| Formula | Space group | Case | experimental value | Method | Mean atomic volume [Å³ per atom] |
|---|---|---|---|---|---|
| Y2ScInN4 | R3m | -1.2% biaxial strain in the (0001) plane | - | GGA-PBE | 13.3 |
| cubic SrF2 | - | +0.5% (001) biaxial strain | unstrained SrF2 (Fm-3m): volume 16.26 Å³/atom (diffraction) | MACE-MPA-0 (machine-learned potential) | 17.1 |
| Al5P4As | Cm, monoclinic | - | - | GFN1-xTB (tight binding) | 21.5 |
| W-Ru compound WRu | P4/mmm, tetragonal | - | - | WC | 14.6 |
| Na2TeO3 | Pma2, orthorhombic | +0.75% uniaxial strain parallel to [100] | unstrained Na2TeO3 (P21/c): volume 14.67 Å³/atom (diffraction) | PET-OMAD-S (machine-learned potential) | 15.7 |
| Hf3NiSi4 (hafnium nickel silicide) | Pm, monoclinic | +2.25% (010) biaxial strain | - | GGA-PBE | 16.7 |
| WMoO6 | P4cc | - | - | GGA-PBEsol | 13.5 |
| Rb2Se3 (rubidium selenide) | Cmc2_1, orthorhombic | -0.75% uniaxial strain parallel to [010] | unstrained Rb2Se3 (Cmc21): volume 34.02 Å³/atom (diffraction) | PET-OMat-S (machine-learned potential) | 35.8 |
| Ba3Nb2SnO9 | Cmmm | - | - | SevenNet-l3i5 (machine-learned potential) | 14.6 |
| Si5C3 | P-43m | at 2 GPa | - | LAK | 12.5 |
| Hf5ZrN6 (hafnium zirconium nitride) | P2/m, monoclinic | +2% (001) biaxial strain | - | GGA-PBEsol | 11.7 |
| PbCdSe2 (lead cadmium selenide) | R-3m, rhombohedral | +1.5% (0001) biaxial strain | - | SevenNet-0 (machine-learned potential) | 27.1 |